Computed values

compound & symmetry & case & functional & remark & calculated direct gap E$_g$,dir [eV] & expt. \\
\hline
aluminum orthotantalate(001) surface & C2/m, monoclinic & slab thickness = 12.3 Å & HSE03 & - & 5.384 & - \\
InSb3Se2Te4 & Pm & sheet, 2 layers & DFT-HSE06 & - & 0.674 & - \\
BC8 elemental silicon(001) surface & - & film thickness: 13.3 Å, termination: H & HSE03 & - & 0.478 & bulk Si (Ia-3): band gap 0.03 eV (far-infrared transmission) \\
hafnium(IV) silicate & P2$_1$/c, monoclinic & - & HSE06@PBE & - & 4.942 & - \\
PbCdTe2 & R-3m & (11-20) surface, 8.8 Å film & DFT (LDA) & - & 0.937 & - \\
CSi$_2$N$_4$ & P2$_1$/m, monoclinic & - & DFT-PBE & - & 2.433 & - \\
germanium monophosphide & C2/m, monoclinic & 2D sheet, layer count 2 & HSE06@PBE & - & 1.553 & bulk GeP (C2/m): band gap 0.9 eV \\
rocksalt strontium monoxide(001) surface & - & slab thickness = 10.4 Å & PBE+SOC & doubtful: the pseudopotential, basis or grid may have caused an error & 2.595 & bulk SrO (NaCl type, Fm-3m): smallest direct gap 5.79 eV (single crystal, 2 K, direct gap at X point) \\
In2SeS & P-3m1 & - & LDA (VWN) & - & 0.323 & - \\
rh-diindium trioxide(0001) surface & - & slab thickness = 7.2 Å & HSE06@PBE & - & 3.153 & bulk In2O3 (Ia-3): band gap 2.6 eV \\
InGaS3 & Cm & - & DFT-PBEsol & - & 0.919 & InGaS3 (P61): band gap 2.73 eV (imaging spectroscopic ellipsometry) \\
Li4PH & I41/a & (001) surface, 12.1 Å film & HSE06@PBE & - & 2.242 & - \\
CdMgS$_2$ & P3m1, trigonal & - & DFT-PBE & - & 1.921 & - \\
hexagonal zinc telluride(11$\bar{2}$0) surface & P6$_3$mc, hexagonal & slab thickness = 10.7 Å & HSE06@PBE & - & 2.817 & ZnTe (P63mc): optical gap 3.13 eV (nanostructure, 1.5 nm, (11-20) face, UV-Vis absorption) \\
ZrHfS$_2$Se$_2$ & P2/m, monoclinic & 2D sheet, layer count 2 & PBE0@PBE & - & 2.117 & - \\
AlGaN$_2$(11$\bar{2}$0) surface & P3m1, trigonal & slab thickness = 7.9 Å & HSE06@PBE & - & 3.439 & - \\
alpha-cristobalite-like CO2 & P41212 & (001) surface, 9.9 Å film & DFT-PBE & - & 5.734 & - \\
Bi$_4$Sb$_2$STe$_8$ & C2/m, monoclinic & 2D sheet, 1-layer & DFT-PBE & - & 1.079 & - \\
germanium disulphide-II(110) surface & - & slab thickness = 5.9 Å & HSE06@PBE & - & 3.096 & - \\
InAlSc$_4$N$_6$ & Cmmm, orthorhombic & - & DFT-HSE06 & - & 1.581 & - \\
rhombohedral cadmium metastannate(11$\bar{2}$0) surface & - & slab thickness = 11.0 Å & PBE0 & - & 3.298 & bulk CdSnO3 (ilmenite, R-3): band gap 3.07 eV \\
Mg$_3$Se$_2$S(010) surface & Cmc2$_1$, orthorhombic & slab thickness = 7.2 Å & DFT-PBEsol & - & 2.857 & - \\
SnSiO4 & Pmn21 & - & TPSS & - & 2.197 & - \\
ZrHfO4 & P2/c & (001) surface, 5.3 Å film & HSE06@PBE & - & 5.532 & - \\